DFT results

Crystal & Symmetry & System & Method & Remark & Formation energy from the elements [eV per atom] & observed \\
\hline
GeSi & P6$_3$/mmc, #194 & - & DFT (PBEsol) & - & 0.28 & - \\
MoN$_2$Ti & P$\bar{3}$m1, #164 & - & r2SCAN meta-GGA & - & -1.15 & - \\
Au$_3$NaS$_2$ & C2/m, #12 & - & DFT (PBE) & - & -0.25 & - \\
FeNi & Fd$\bar{3}$m, #227 & - & DFT (PBEsol) & - & 0.03 & - \\
MgZnSnSe4 & Ama2 & - & PET-OMAD-S+D3(BJ) (machine-learned potential) & - & -0.60 & - \\
CrF$_6$Rb$_3$ & I4/mmm, #139 & - & RPBE & doubtful: it includes the strain energy of another functional's geometry & -2.63 & - \\
Hf$_3$N$_8$Si$_3$ & R3, #146 & - & PET-OMat-S+D3(BJ) (machine-learned potential) & - & -1.32 & - \\
AsBInN & P3m1, #156 & - & DFT (PBEsol) & - & -0.10 & - \\
AlIn & Cmmm, #65 & - & PET-OMAD-S (machine-learned potential) & - & 0.20 & - \\
HfO$_8$Ti$_2$Zr & Pmm2, #25 & - & MACE-MPA-0 (machine-learned potential) & - & -3.39 & - \\
Ca2BiNbO6 & Amm2 & - & DFT (PBEsol) & - & -2.43 & - \\
Ge$_5$Si$_3$Sn$_2$ & I$\bar{4}$m2, #119 & - & DFT (PBEsol) & - & 0.06 & - \\
Pb$_3$Se$_2$Te & Immm, #71 & - & DFT (PBE) & - & -0.49 & - \\
Zr10AlGaSi6 & P-31m & - & DFT (PBEsol) & - & -0.80 & - \\
CoNiSi & F$\bar{4}$3m, #216 & - & MACE-MPA-0 (machine-learned potential) & - & -0.04 & - \\
F$_4$LiSb & R$\bar{3}$m, #166 & - & DFT (PBE) & - & -2.38 & - \\
Pb$_3$STe$_2$ & P$\bar{3}$m1, #164 & - & DFT (PBE) & - & -0.44 & - \\
O$_5$SbV & Amm2, #38 & - & SCAN & doubtful: it includes the strain energy of another functional's geometry & -1.85 & - \\
SnGe7Pb4 & P3m1 & - & DFT (PBEsol) & - & 0.25 & - \\
Hg$_5$MnSe$_2$Te$_4$ & Cm, #8 & - & MACE-MPA-0 (machine-learned potential) & - & -0.22 & - \\
GeMoCSn & Pmm2 & - & LAK & doubtful: it includes the strain energy of another functional's geometry & 0.71 & - \\
Mg2SSe & Cm & - & DFT (PBE) & doubtful: it includes the strain energy of another functional's geometry & -1.31 & - \\
Cd$_3$S$_2$Se & P3m1, #156 & - & BLYP & doubtful: it includes the strain energy of another functional's geometry & -0.75 & - \\
TiTaC2 & P4/mmm & - & DFT-LDA & - & -0.87 & - \\
AsF$_4$Li & C2/m, #12 & - & PBE+D3(BJ) & - & -2.20 & - \\
CoRuSi$_4$ & R$\bar{3}$m, #166 & - & DFT (PBEsol) & - & -0.43 & - \\
CHf$_2$N$_2$Zr & Imm2, #44 & - & LAK & doubtful: it includes the strain energy of another functional's geometry & -1.63 & - \\
klockmannite CuSe & P6$_3$/mmc, #194 & input structure in space group P63/mmc & DFT (PBE) & - & -0.13 & formation enthalpy = -39.6 kJ/mol (at 298 K, by calorimetry) \\
HfSi$_4$Ti$_2$V & Pmm2, #25 & - & TPSS & doubtful: it includes the strain energy of another functional's geometry & -0.49 & - \\
CHfNTi & Cm, #8 & - & DFT (PBE) & - & -1.35 & - \\
Zr2Ge2PF & P4mm & - & PET-MAD-S 1.6 (machine-learned potential) & - & -1.26 & - \\
zinc blende NSc & F$\bar{4}$3m, #216 & - & SevenNet-l3i5 (machine-learned potential) & - & -1.65 & NSc (Fm-3m): formation enthalpy = -284.5 kJ/mol (single crystal, 298 K) \\